Q: What does GGA-PBEsol give for a 2D sheet of VHf2Se6 (+1.2% in-plane biaxial strain) (remark: doubtful)?
A: The magnetization M is 0.00 μB per atom.

Q: What does GGA-PBE give for Cr5Sc2C4 (space group Pbam, orthorhombic)?
A: The magnetization M is 0.00 μB per atom.

Task: estimate the LDA (VWN) result for NiFe (space group Pm-3m).
Answer: magnetization M 1.67 μB per atom
In the lab, Fe0.5Ni0.5 (alloy, Fm-3m) shows a saturation moment per atom of 1.65 μB (magnetisation).

Task: estimate the rSCAN result for InCrCN (space group P4/mmm).
Answer: magnetization M 0.62 μB per atom

Q: What does PW91 give for MnFeNi6 (space group P4/mmm) (+1.2% biaxial strain in the (110) plane)?
A: The magnetization M is 1.24 μB per atom.

Task: estimate the r²SCAN result for SnMnSe3 (space group R3, rhombohedral) (+1% [0001] uniaxial strain).
Answer: magnetization M 0.77 μB per atom

Q: What does GGA-PBE give for PdCoFe2 (space group P4/mmm, tetragonal) (-0.8% [100] uniaxial strain)?
A: The magnetization M is 1.93 μB per atom.

Task: estimate the GGA-PBE result for CrMgF4 (space group Cmmm, orthorhombic).
Answer: magnetization M 0.67 μB per atom

Task: estimate the r²SCAN result for calcite-type FeBO3 (+1.6% [0001] uniaxial strain) (remark: not the ground state).
Answer: magnetization M 1.00 μB per atom

Q: What does PBE+U give for Mn2LiGe3O9 (space group P-1, triclinic)?
A: The magnetization M is 0.60 μB per atom.

Q: What does r²SCAN give for LiMnO2 (space group P-1) (-4.5% biaxial strain in the (001) plane, other dimensions held)?
A: The magnetization M is 0.00 μB per atom.

Q: What does DFT-LDA give for cubic perovskite MnRbF3 (+2% [110] uniaxial strain)?
A: The magnetization M is 0.00 μB per atom.

Task: estimate the WC result for CoMgCr4O8 (space group F-43m) (remark: not the ground state).
Answer: magnetization M 0.83 μB per atom

Q: What does GGA-PBEsol give for Pd2ZnMn (space group Pmmm, orthorhombic)?
A: The magnetization M is 1.09 μB per atom.

Task: estimate the GGA-PBEsol result for CoFeB (space group Ima2, orthorhombic) (+1.5% (001) biaxial strain, out-of-plane dimension fixed).
Answer: magnetization M 1.00 μB per atom

Task: estimate the LAK result for ReSnS4 (space group P3m1, trigonal) (1 GPa).
Answer: magnetization M 0.20 μB per atom

Q: What does DFT-LDA give for Cu3NbTi (space group I4mm, tetragonal) (+1.5% equibiaxial strain in (001))?
A: The magnetization M is 0.00 μB per atom.

Task: estimate the GGA-PBEsol result for spinel V2LiO4 (-3% [001] uniaxial strain).
Answer: magnetization M 0.36 μB per atom

Q: What does GGA-PBE give for CrCd2O4 (space group I4/mmm, tetragonal) (15 GPa)?
A: The magnetization M is 0.27 μB per atom.

Task: estimate the GGA-PBEsol result for NbErO2 (space group R-3m, rhombohedral).
Answer: magnetization M 0.62 μB per atom

Q: What does rev-vdW-DF2 give for MnI2 (space group C2/m, monoclinic) (+3.6% [010] uniaxial strain)?
A: The magnetization M is 0.00 μB per atom.

Q: What does GGA-PBEsol give for FeMnSb (space group P-62m, hexagonal) (constrained to the MnFeAs lattice)?
A: The magnetization M is 1.35 μB per atom.

Task: estimate the DFT-LDA result for Cu2Co2PtIr (space group P3m1, trigonal) (+1.5% [0001] uniaxial strain).
Answer: magnetization M 0.60 μB per atom

Q: What does GGA-PBEsol give for ordered Ba0.5Sr0.5RuO3 (space group Amm2, orthorhombic)?
A: The magnetization M is 0.00 μB per atom.